Ag3AuIn8 (No. 87); PET-MAD-S 1.6 (machine-learned potential); arithmetic mean of the Voigt and Reuss shear moduli: 12.73 GPa; Hill Young's modulus EH: 35.46 GPa; frequency of the highest optical mode at Γ in the computed cell: 163.8 cm⁻¹; energy relative to the ordered P422 structure: 0.955 meV per atom; Hill-averaged Poisson ratio: 0.393; longitudinal wave velocity of the polycrystalline aggregate: 2.858 km s⁻¹
Ba2HgAs2 (Cmc21), -2.4% biaxial strain in the (001) plane; hybrid DFT (HSE06); calculated Eg: 0.64 eV
Cd3Hg3S4Te2 (P3m1); DFT (LDA) (remark: doubtful: it includes the strain energy of another functional's geometry); formation energy from the elements: -0.33 eV atom⁻¹
VClBr3 (No. 31), under 1.5 GPa pressure; r²SCAN+D3(BJ); largest Cl–ligand distance in the first coordination shell: 2.134 Å; relative volume variation: -11.12 %
Rn (No. 229), under 1.5 GPa pressure; r²SCAN+D3(BJ); cell volume per atom: 54.1 Å³ per atom
Ba3Zn2Pb2Si2 (No. 8); DFT-PBEsol; cell volume per atom: 29.3 Å³ per atom
ordered Sn0.25Ge0.5Si0.25O2 (No. 65), -1.6% uniaxial deformation along [010]; DFT (r2SCAN); calculated Eg: 2.70 eV
CeAs5 (No. 11); PBEsol+SOC; density of electronic states g(E) within roughly 0.4 eV on either side of the Fermi level: 1.461 states/eV per atom; largest local spin magnetic moment μ_spin: 0.312 Bohr magnetons; highest atom-resolved orbital moment mL in absolute value: 0.321 Bohr magnetons
Ti2AuNiCu2In2 (No. 115), with the lattice vectors of Zr2AuNiCu2In2; HSE12s+SOC; density of electronic states g(E) within roughly 0.2 eV on either side of the Fermi level: 0.267 states/eV per atom
W2Co3Cu (No. 166), with the lattice vectors of Nb2Co3Cu; LAK; net magnetization: 1.20 μB/atom
B5PN2Sb2 (No. 119); SCAN+rVV10; cell volume per atom: 11.3 Å³ per atom
stannous selenide (No. 11); r²SCAN-L; CBM effective mass: 0.26 m₀
PtCu3 (No. 129), -2.4% (001) biaxial strain; DFT-PBEsol; calculated Eg: 0.00 eV; vs observed: unstrained PtCu3 (disordered fcc (A1), Fm-3m): band gap 0 eV (metallic, no gap)
Cs2Mg2Zn6As3P3 (C2), C2 order with 73% unlike pairs; DFT-PBEsol; formation energy from the elements: -0.38 eV atom⁻¹
LaFCl2 (No. 160), +1.5% [1-100] uniaxial strain, lateral dimensions fixed; HSE06+D3; ⟨dNN⟩: 2.696 Å; shortest bond length from Cl to its first coordination sphere: 2.978 Å; largest Cl–ligand distance in the first coordination shell: 3.017 Å
niobium(IV) fluoride (No. 139), +2% (001) biaxial strain; DFT (LDA); density of electronic states g(E) within roughly 0.2 eV on either side of the Fermi level: 0.627 states/eV per atom; strain energy: 11.14 meV per atom; average in-plane stress (tensile positive): 7.025 GPa
barium orthovanadate (No. 166); LAK; cell volume per atom: 16.3 Å³ per atom; vs observed: volume 15.70 Å³/atom (diffraction)
L10 VPt; hybrid DFT (HSE06); calculated Eg: 0.00 eV
Ti2WCu6 (No. 191); PET-MAD-S 1.6 (machine-learned potential); second-order elastic constant C44: 32.04 GPa; Hill-averaged Poisson ratio: 0.323; longitudinal wave velocity of the polycrystalline aggregate: 4.961 km s⁻¹; speed of sound (shear waves, polycrystal): 2.539 km s⁻¹; Debye characteristic temperature from elastic data: 360.4 K
Ba2Y2O5 (No. 12); DFT-PBEsol; formation energy from the elements: -3.21 eV atom⁻¹
TaAg4 (No. 12); DFT (r2SCAN); density of electronic states g(E) within roughly 0.4 eV on either side of the Fermi level: 0.696 states/eV per atom
RhSn2 (No. 225); hybrid DFT (HSE06); cell volume per atom: 21.0 Å³ per atom; vs observed: RhSn2 (I4/mcm): volume 19.25 Å³/atom (diffraction)
NaCdCl3 (No. 148), with the lattice vectors of NaCdBr3; DFT-PBEsol (remark: doubtful); directional harmonic mean hole mass ⟨1/mh*⟩⁻¹: 2.708 m₀
Ba3GeS4 (No. 123); DFT-PBEsol; onset energy of strong light absorption (abs. coeff. 10/μm): 1.869 eV; reflectivity R(λ = 589 nm): 36.13 %; RI at 589 nm: 3.624; extinction coefficient at 589 nm: 1.146; RI at 193 nm: 2.246; extinction coefficient at 193 nm: 1.475
Ca2ScBiO6 (No. 225); DFT-PBEsol; cell volume per atom: 13.6 Å³ per atom
PbBe3S3Se (No. 25); hybrid DFT (HSE06); calculated Eg: 1.08 eV
Lu2ScAlO6 (C2/m), -3% uniaxial strain along [010]; r²SCAN+D3(BJ)-ATM; calculated Eg: 4.43 eV
MoNiAg2Al6 (No. 38), -2% uniaxial deformation along [100]; DFT (r2SCAN); largest Al–ligand distance in the first coordination shell: 3.233 Å; average strain perpendicular to the loading direction: 0.648 %
ordered Mg0.25Zn0.75Te (No. 215); PET-MAD-S 1.6+D3(BJ) (machine-learned potential); cell volume per atom: 29.2 Å³ per atom
NaLi2CrO4 (No. 121); WC; net magnetization: 0.12 μB/atom
ordered SnS0.5Se1.5 (No. 31); r²SCAN+rVV10; formation energy from the elements: -0.47 eV atom⁻¹
PbRuO3 (No. 11), under 4 GPa pressure; HSE06+D3; cell parameter a: 6.420 Å; lattice constant b: 3.132 Å; unit cell dimension c: 6.495 Å; crystal density: 9.415 g/cm3; ⟨dNN⟩: 2.023 Å; shortest bond length from Pb to its first coordination sphere: 2.311 Å